First-principles data

1. K2BaTa2O7 [I4/mmm]: r²SCAN+rVV10 computed direct band gap 2.909 eV
2. rhombohedral BiAlO₃ [R3c], +2% biaxial strain in the (10-10) plane: r2SCAN (remark: doubtful) harmonic mean of the directional hole effective masses 2.199 m_0
3. anticotunnite Li₂O, -0.75% uniaxial strain along [001]: rigid-ion Morse (force field) cell volume per atom 7.7 Å³ per atom [expt.: unstrained Li2O (Fm-3m): volume 8.22 Å³/atom (diffraction)]
4. Ag2 Br6 Mo1 [R-3], +0.5% uniaxial strain along [11-20]: r²SCAN+rVV10 strain averaged over the two transverse directions -0.189 %
5. Li3 Mg1 Rh4 Zn4 [Cm]: LDA (remark: doubtful: it includes the strain energy of another functional's geometry) E_f -0.27 eV atom⁻¹
6. MgPb3S3Se [R3m], +4.5% biaxial strain in the (0001) plane: PBEsol optical transition energy (median) 3.036 eV, elastic strain energy 24.49 meV/atom, ⟨σ∥⟩ (tension positive) 3.462 GPa
7. IrPd5Si3 [I-4m2]: r2SCAN density of electronic states g(E) within roughly 0.2 eV on either side of the Fermi level 0.315 states/eV per atom, Hill shear modulus 59.79 GPa, Young's modulus (Voigt–Reuss–Hill average) 162.3 GPa, single-crystal elastic constant C11 275.3 GPa, single-crystal elastic constant C12 165.7 GPa, single-crystal elastic constant C13 129.9 GPa
8. ordered Zn₂Si₀.₅Ge₀.₅O₄ [C2/m]: HSE06 mean distance between the silicon site and the 6 closest atoms 1.830 Å
9. Mo5 Ta2 Ti1 [I4/mmm]: MS-PBEl E_f -0.15 eV atom⁻¹
10. Ba1 O6 Ru1 Sb1 [P312]: SevenNet-0 (machine-learned potential) bulk modulus B0 83 GPa
11. hexagonal WO₃ [P6/mmm], +1% biaxial strain in the (11-20) plane: HSE06 (remark: doubtful) harmonic mean of the directional hole effective masses 1.788 m_0
12. Ni2PtAl3 [P3m1]: PBEsol bulk modulus B0 156 GPa
13. Mg6 Se5 Te1 [C2/m]: HSE06 (remark: doubtful: it includes the strain energy of another functional's geometry) E_f -1.31 eV atom⁻¹
14. P1 Si1 Zr3 [Cmcm]: PBEsol cell volume per atom 19.2 Å³ per atom
15. Br2 Cl4 Cs2 La1 Na1 [P4/mmm], P4/mmm order with 33% unlike pairs: PET-OMAD-S+D3(BJ) (machine-learned potential) cell volume per atom 34.8 Å³ per atom
16. C₈H₉IN₂O₃ [P-1]: r²SCAN+D4 conduction-band effective mass 3.30 m_0
17. ordered Sn₀.₂₅Ge₀.₇₅Se₀.₇₅Te₀.₂₅ [Amm2], +2% biaxial strain in the (100) plane, other dimensions held: HSE06 computed electronic band gap 0.54 eV
18. Bi1 Ca1 Li1 [P6₃/mmc]: AM05 cell volume per atom 25.5 Å³ per atom
19. r-BS [R-3m]: HSE06 (remark: doubtful: it includes the strain energy of another functional's geometry) E_f -0.46 eV atom⁻¹
20. Co7 Ge1 [Fm-3m]: optB86b-vdW net spin moment 1.21 μB per atom
21. Co1 Fe1 Ta1 Ti1 [F-43m]: PBEsol bulk modulus B0 214 GPa
22. In4GaAs3Sb2 [Imm2]: r2SCAN cell volume per atom 24.3 Å³ per atom
23. Ga2 In1 N6 Sc3 [Amm2]: r2SCAN cell volume per atom 11.1 Å³ per atom
24. C2H6Br5SeTa [Cmc21]: HSE06+D3(BJ) cell volume per atom 19.2 Å³ per atom